Computed values

ordered In₀.₅Ga₀.₅Al₂Bi₂P (Cm); DFT (PBEsol); cell volume per atom: 28 Å³/atom
Mo₃Co₄Sn₂ (P3̄m1), shear strain of +1.12% between the [11̄00] and [0001] directions; SCAN+rVV10; density of electronic states g(E) within roughly 0.2 eV on either side of the Fermi level: 0.497 states/eV per atom; degree of spin polarisation around E_F: 35.04 %; largest local magnetic moment (spin contribution): 1.620 Bohr magnetons
Rn (Fm-3m); MGGAC (remark: doubtful); hole eff. mass (directional harmonic avg.): 1.294 mₑ
SnPSe (Pnna), (001) in-plane biaxial strain of -3%; N12-SX; calculated energy gap: 2.2 eV
ordered Si₀.₅Ge₀.₅ (P6̄m2), (101̄0) in-plane biaxial strain of -1.5%; TASK; hole eff. mass (directional harmonic avg.): 0.203 mₑ
C₅H₈NO₃PTe (P2₁/c); HSE06+D3; cell volume per atom: 12 Å³/atom
CrNi₂Sn (Pm3̄m); MACE-MPA-0 (machine-learned potential) (remark: not the ground state); v_L (polycrystal): 4.543 km/s; transverse wave speed c_T in a polycrystalline solid: 2.001 km/s; Debye characteristic temperature from elastic data: 278.1 K
ScGaAlN₃ (P3m1); r²SCAN+rVV10; hole eff. mass (directional harmonic avg.): 0.686 mₑ
Na₃BrI₂ (Cc); MACE-MPA-0 (machine-learned potential); configurational energy (Imm2 ordering taken as zero): -0.566 meV atom⁻¹
YAgSi (P6̄2m); DFT-LDA (remark: doubtful: it includes the strain energy of another functional's geometry); formation energy from the elements: -0.7 eV/atom
FePdNi (Ama2); r2SCAN meta-GGA; calculated energy gap: 0.0 eV
SnSiTe₃ (P3̄1m), (0001) in-plane biaxial strain of +0.75%; mTASK; density of electronic states g(E) within roughly 0.2 eV on either side of the Fermi level: 0.357 states/eV per atom
LaPtAuIn₂ (P4/nmm); TASK; calculated energy gap: 0.0 eV
In₃Al₃As₅Sb (P3m1); LAK; median optical transition energy: 4.463 eV
ordered YP₀.₈Sb₀.₂ (R3̄m); PET-OMAD-S (machine-learned potential) (remark: without LO-TO splitting); highest phonon wavenumber at q = 0 (without LO–TO splitting): 309 cm⁻¹
tristrontium tungstate (Sr₃WO₆) (Fm3̄m), at 3 GPa; HSE03; calculated energy gap: 4.0 eV
CuInSn (R3̄m); HSE06 hybrid DFT; density of electronic states g(E) within roughly 0.2 eV on either side of the Fermi level: 0.365 states/eV per atom
Hf3VS8 (R-3m); rev-vdW-DF2; formation energy from the elements: -1.5 eV/atom
β-manganese pyrovanadate (C2/m), (001) in-plane biaxial strain of -2.4%; HSE06 hybrid DFT; calculated energy gap: 2.4 eV; vs expt.: unstrained Mn2V2O7 (beta, monoclinic thortveitite-like, C2/m): band gap = 1.75 eV (powder, UV-vis diffuse reflectance)
C2H3AgClN (P21/m), at 0.5 GPa; rVV10; hole eff. mass (directional harmonic avg.): 2.019 mₑ
TaNbB4 (Cmmm); HSE06 hybrid DFT; calculated energy gap: 0.0 eV
Co₂Cu₃Ni₃ (Pm); HSE06 hybrid DFT (remark: doubtful: the cell isn't fully relaxed); cell volume per atom: 12 Å³/atom
Ti₅Co₄Al (P4/mmm), (110) in-plane biaxial strain of -1%; DFT (PBEsol); calculated energy gap: 0.0 eV
AgCu₂PS₄ (I4̄2m); r2SCAN meta-GGA; calculated energy gap: 1.7 eV
GaAl5SbAs5 (Pmm2); r²SCAN+rVV10 (remark: doubtful); hole eff. mass (directional harmonic avg.): 0.271 mₑ
In2Al4AsPSb4 (Cm), +3.38% shear strain between [001] and [010]; HSE06 hybrid DFT; calculated minimum direct band gap: 0.204 eV
YRuIr (Imma), (001) in-plane biaxial strain of -3.6%; PBEsol+DMFT; largest long-lived d-shell local moment in the paramagnetic state: 0.153 Bohr magnetons; largest instantaneous d-shell magnetic moment: 1.548 Bohr magnetons; m*/m_band: 1.111
Ta₄Al₃ (I4/mmm); PET-OMAD-S (machine-learned potential) (remark: without LO-TO splitting); highest phonon wavenumber at q = 0 (without LO–TO splitting): 303 cm⁻¹
Ag₅Al₂ (I4/mmm), at 2.5 GPa; r²SCAN+SOC; cell volume per atom: 16 Å³/atom
Au2In2Bi (P-3m1); r2SCAN meta-GGA (remark: doubtful: the k-mesh, or the interpolation on it, may be too coarse); density of electronic states g(E) within roughly 0.2 eV on either side of the Fermi level: 0.391 states/eV per atom
Ba₂SrRuS₆ (I4/m); MACE-MPA-0 (machine-learned potential); formation energy from the elements: -1.2 eV/atom
MnPt₅Sb (P4/mmm); r2SCAN meta-GGA; v_L (polycrystal): 4.257 km/s; transverse wave speed c_T in a polycrystalline solid: 2.122 km/s; Debye characteristic temperature from elastic data: 276.5 K